First-principles data

| Compound | Symmetry | Functional | Remark | Result | measured |
|---|---|---|---|---|---|
| Gd2Pd2Pb | P4/mbm | PBE | - | largest atomic magnetic moment 6.94 μ_B; μ0M 0.00 T; abs(P(EF)) 0.0 %; magnetic energy difference ΔE = E_other − EFM (lowest-energy other order) -8 meV per magnetic atom | - |
| Mg1 O5 P1 V1 | C2/c, #15 | r²SCAN | - | largest atomic magnetic moment 1.52 μ_B; μ0M 0.00 T; magnetic energy difference ΔE = E_other − EFM (lowest-energy other order) -2 meV per magnetic atom | - |
| MnTiCl5 | I41/a | r²SCAN+U | the magnetic order is undecided | largest atomic magnetic moment 4.46 μ_B; μ0M 0.26 T; magnetic energy difference ΔE = E_other − EFM (lowest-energy other order) -1 meV per magnetic atom | - |
| Mn1 Rb1 Te2 | I-4m2, #119 | r²SCAN+rVV10 | - | largest atomic magnetic moment 4.13 μ_B; μ0M 0.34 T; abs(P(EF)) 100 %; magnetic energy difference ΔE = E_other − EFM (lowest-energy other order) 29 meV per magnetic atom | - |
| Li3Mn3CN2 | P4/nmm | r²SCAN | - | largest atomic magnetic moment 3.38 μ_B; μ0M 0.00 T; abs(P(EF)) 0.0 %; magnetic energy difference ΔE = E_other − EFM (lowest-energy other order) -397 meV per magnetic atom | - |
| F5 Rb1 Re1 | P4/mmm, #123 | r²SCAN | - | largest atomic magnetic moment 1.42 μ_B; μ0M 0.00 T; magnetic energy difference ΔE = E_other − EFM (lowest-energy other order) -75 meV per magnetic atom | - |
| Co2 Ni2 Zn1 | I4/mmm, #139 | r²SCAN | - | largest atomic magnetic moment 1.99 μ_B; μ0M 0.00 T; abs(P(EF)) 0.0 %; magnetic energy difference ΔE = E_other − EFM (lowest-energy other order) -8 meV per magnetic atom | - |
| As2 Gd1 K1 Li2 | P-3m1, #164 | r²SCAN | - | largest atomic magnetic moment 7.03 μ_B; μ0M 0.00 T; magnetic energy difference ΔE = E_other − EFM (lowest-energy other order) -1 meV per magnetic atom | - |
| Cs2Cu4ClF11 | P21 | r²SCAN | - | largest atomic magnetic moment 1.00 μ_B; μ0M 0.00 T | - |
| Cs13 Fe2 O5 | P222₁, #17 | r²SCAN | - | largest atomic magnetic moment 3.11 μ_B; μ0M 0.01 T; abs(P(EF)) 17 %; magnetic energy difference ΔE = E_other − EFM (lowest-energy other order) -121 meV per magnetic atom | - |
| Ce1 Ir1 Pb1 | P-62m, #189 | r²SCAN | - | largest atomic magnetic moment 0.84 μ_B; μ0M 0.00 T; abs(P(EF)) 0.0 % | - |
| Ba1 O4 Ra1 Re1 | P4/nmm, #129 | r²SCAN | - | largest atomic magnetic moment 1.24 μ_B; μ0M 0.00 T; magnetic energy difference ΔE = E_other − EFM (lowest-energy other order) -353 meV per magnetic atom | - |
| Fe3 Ir2 Y1 | P6/mmm, #191 | PBE | - | largest atomic magnetic moment 2.51 μ_B; μ0M 0.00 T; abs(P(EF)) 0.0 %; magnetic energy difference ΔE = E_other − EFM (lowest-energy other order) -55 meV per magnetic atom | - |
| S4 Ti1 V2 | C2/m, #12 | PBEsol | the magnetic order is undecided | largest atomic magnetic moment 0.45 μ_B; μ0M 0.09 T; abs(P(EF)) 5 %; magnetic energy difference ΔE = E_other − EFM (lowest-energy other order) 3 meV per magnetic atom | - |
| Co2 In1 Sc1 | Fm-3m, #225 | r²SCAN | - | largest atomic magnetic moment 1.44 μ_B; μ0M 0.00 T; abs(P(EF)) 0.0 %; magnetic energy difference ΔE = E_other − EFM (lowest-energy other order) -138 meV per magnetic atom | - |
| C14 HfMn₂ | P6₃/mmc, #194 | PBE | - | largest atomic magnetic moment 1.13 μ_B; μ0M 0.32 T; abs(P(EF)) 39 %; magnetic energy difference ΔE = E_other − EFM (lowest-energy other order) 2 meV per magnetic atom | - |
| Co1 Ir1 Ta1 | P6₃/mmc, #194 | r²SCAN | - | largest atomic magnetic moment 0.98 μ_B; μ0M 0.00 T; abs(P(EF)) 0.0 %; magnetic energy difference ΔE = E_other − EFM (lowest-energy other order) -4.4 meV per magnetic atom | - |
| H4 Li2 Mn1 | Fd-3m, #227 | r²SCAN | - | largest atomic magnetic moment 3.42 μ_B; μ0M 0.00 T; magnetic energy difference ΔE = E_other − EFM (lowest-energy other order) -288 meV per magnetic atom | - |
| Lu1 O6 U2 | P-1, #2 | r²SCAN | - | largest atomic magnetic moment 1.47 μ_B; μ0M 0.30 T; abs(P(EF)) 100 %; magnetic energy difference ΔE = E_other − EFM (lowest-energy other order) 9 meV per magnetic atom | - |
| K2WCl6 | Fm-3m | PBE | - | largest atomic magnetic moment 1.16 μ_B; μ0M 0.09 T; abs(P(EF)) 100 %; magnetic energy difference ΔE = E_other − EFM (lowest-energy other order) 33 meV per magnetic atom | - |
| Cr1 F6 Li1 V1 | P-31c, #163 | r²SCAN | - | largest atomic magnetic moment 2.59 μ_B; μ0M 0.73 T; magnetic energy difference ΔE = E_other − EFM (lowest-energy other order) 13 meV per magnetic atom | - |
| tephroite (manganese orthosilicate) | - | r²SCAN+U+rVV10 | - | largest atomic magnetic moment 4.25 μ_B; μ0M 0.00 T; magnetic energy difference ΔE = E_other − EFM (lowest-energy other order) -25 meV per magnetic atom | ordered moment 2.56 μB (tephroite, single crystal, for Mn, 20 K, M1 site, antiferromagnetic component, in applied magnetic field, polarized neutron diffraction) |
| Co1 Mn2 Pd4 | P2/m, #10 | r²SCAN | the magnetic order is undecided | largest atomic magnetic moment 4.13 μ_B; μ0M 1.01 T; abs(P(EF)) 34 %; magnetic energy difference ΔE = E_other − EFM (lowest-energy other order) -30 meV per magnetic atom | - |
| manganese thiochromite (MnCr₂S₄) | C2/m, #12 | r²SCAN | - | largest atomic magnetic moment 4.22 μ_B; μ0M 0.00 T; magnetic energy difference ΔE = E_other − EFM (lowest-energy other order) -3 meV per magnetic atom | MnCr2S4 (Fd-3m): ordered moment 4.7 μB (for Mn, at 4.2 K, by neutron diffraction); MnCr2S4 (spinel, Fd-3m): saturation moment per atom 0.186 μB (low temperature, canted Mn sublattice) |